Calculated properties

Compound; Symmetry; System; Functional; Volume [Å³/atom]; observed
In3Li5O4; Pm, No. 6; -; DFT (PBE); 15.5; -
spinel manganese(IV) oxide; -; -; DFT (PBE); 11.2; MnO2 (P42/mnm): volume = 9.25 Å³/atom (diffraction)
MgMn3S4; P-3m1, No. 164; at 1.5 GPa; DFT (PBE); 16.6; -
Co3Sn3Si; Cm, No. 8; +1% biaxial strain in the (001) plane; DFT-LDA; 16.1; -
Re3Co5; Pmm2, No. 25; -; DFT (PBEsol); 12.0; -
Sr2GaVO6; Fm-3m, No. 225; -; DFT (PBE); 11.9; -
high quartz (silicon(IV) oxide); -; -2.25% uniaxial strain along [0001]; DFT (PBE); 13.9; unstrained SiO2 (P6222): volume = 13.23 Å³/atom (diffraction)
cubic perovskite caesium calcium fluoride; -; -1% biaxial strain in the (001) plane; DFT (PBEsol); 17.8; -
LuAlGeO5; Amm2, No. 38; at 6 GPa; DFT (r2SCAN); 11.5; -
Pb2SeTe; P4/mmm, No. 123; -; GFN1-xTB (tight binding); 28.3; -
fcc palladium; -; -; EAM (force field); 14.7; volume = 14.71 Å³/atom (diffraction)
TaPO; P21/c, No. 14; -; DFT (PBE); 14.5; -
Cr3GaP; Pm-3m, No. 221; -; DFT-LDA; 14.7; -
Zn6SSe5; P3m1, No. 156; -; DFT-LDA; 21.1; -
SMoO6; P4/n, No. 85; -; PET-MAD-S 1.6 (machine-learned potential); 12.3; SMoO6 (C2/c): volume = 14.02 Å³/atom (diffraction)
CuAu-ordered Ga2AsP; P-4m2; -3% biaxial strain in the (001) plane; PET-OMat-S+D3(BJ) (machine-learned potential); 20.8; -
MnVO4; P21/c, No. 14; +2.4% biaxial strain in the (010) plane; MACE-MPA-0 (machine-learned potential); 10.9; -
TiMoN; I-4m2; -; DFT (PBE); 12.1; -
K2TaNbO6; P4/mmm, No. 123; -; MACE-MPA-0 (machine-learned potential); 13.2; -
Zn4As2Se; P-6m2, No. 187; -; MACE-MPA-0 (machine-learned potential); 25.0; -
rutile niobium(IV) oxide; P42/mnm, No. 136; at 6 GPa; DFT (PBE); 11.8; NbO2 (I41/a) at ambient pressure: volume = 11.69 Å³/atom (diffraction)
RuCoNiSi6; P3m1, No. 156; +2% biaxial strain in the (0001) plane; DFT (PBEsol); 13.7; -
KNaZn2F6; Fm-3m, No. 225; +1.5% uniaxial strain along [001]; DFT (PBE); 13.8; -
Ba2SrTi3O9; Cm, No. 8; +0.75% biaxial strain in the (001) plane; SevenNet-l3i5 (machine-learned potential); 13.3; -
cubic caesium lead fluoride; Pm-3m, No. 221; -; DFT (PBEsol); 22.4; volume = 21.77 Å³/atom (diffraction)
HfVNb2N4; P2/m, No. 10; -; DFT-LDA; 10.1; -
Ba3BPO3; P63/mmc, No. 194; +2% biaxial strain in the (0001) plane; DFT (PBE); 23.9; unstrained Ba3BPO3 (P63/mmc): volume = 22.13 Å³/atom (diffraction)
GeAs2S2Te2; I-4m2, No. 119; -; DFT (PBEsol); 22.7; -
SnHfGe2; R3m; -; DFT (PBEsol); 22.4; -
W2MoGe3Si3; Cm; -1.5% uniaxial strain along [001]; DFT (PBE); 14.4; -
LiAgCl2; P4/mmm, No. 123; -; rev-vdW-DF2; 19.8; -
YLuO3; P3m1; -; PET-OMAD-S (machine-learned potential); 13.4; -